First-principles data

HSE12s gives HgPbCaO2Cl2 [Cm] a calculated energy gap of 4.03 eV.
r2SCAN+D3(BJ)-ATM predicts that Zn2Cd3Se5 [Cm] has a calculated energy gap of 1.27 eV. As measured, Cd0.6Zn0.4Se (alloy, hexagonal wurtzite, P63mc) has a band gap of 2.2 eV (film, 300 K, optical transmission).
PBEsol gives HfBa2OS3 [Immm] a calculated energy gap of 1.55 eV.
HSE06 gives the (110) surface of HfPd2Au [P4/mmm] (9.7 Å film) a calculated energy gap of 0.00 eV.
HSE06 gives the (100) surface of TiNiGe2 [P4/nmm] (11.0 Å film) a calculated energy gap of 0.00 eV.
HSE06 gives the (11-20) surface of Cd4HgSe5 [R3m] (4.3 Å film) a calculated energy gap of 2.54 eV.
PBEsol+DMFT gives the (1 0 1) surface plane of Mn2Ti3Hf [P4/mmm] (5.7-Å-thick slab) a calculated energy gap of 0.00 eV.
HSE12s predicts that the (11-20) surface plane of VCrRbCl6 [P312] (9.3-Å-thick slab) (remark: doubtful: the result may owe much to the strain of another method's geometry) has a calculated energy gap of 0.59 eV.
HSE06 predicts that Zn3Mg2S4Se [Imm2] has a calculated energy gap of 3.33 eV.
HISS gives the (10-10) surface plane of AuNa2Rb3Sb2 [R-3m] (8.3-Å-thick slab) a calculated energy gap of 0.00 eV.
MS-B86bl predicts that the (100) surface of ZrIn3 [I4/mmm] (6.3 Å film) has a calculated energy gap of 0.00 eV.
HISS predicts that the (1 0 0) surface plane of PtTe5 [P2/m] (10.2-Å-thick slab) has a calculated energy gap of 0.00 eV.